crystal, space group, theory, remark, result, observed
siderite (FeCO3), -, r2SCAN+U, "in the listed cell's axes, as a mean over any domains of the calculated C2/c structure", elastic constant C11 229 GPa; elastic constant C12 116 GPa; elastic constant C13 81.5 GPa; elastic constant C33 144 GPa; elastic constant C44 39.3 GPa; elastic constant C66 56.8 GPa, "C11 = 229 GPa (by Brillouin spectroscopy), C12 = 112 GPa (by Brillouin spectroscopy), C13 = 75 GPa (by Brillouin spectroscopy), C33 = 125 GPa (by Brillouin spectroscopy), C44 = 41 GPa (by Brillouin spectroscopy), C66 = 59 GPa (give or take 3, by Brillouin spectroscopy)"
monoclinic Sn2P2S6, "Pc, monoclinic", vdW-DF3-opt2, -, lattice constant a 6.561 Å; lattice constant b 7.439 Å; lattice constant c 11.240 Å; cell angle β 124.24 degrees, "a = 6.529, b = 7.485, c = 11.317 Å (on the paper's own axes)"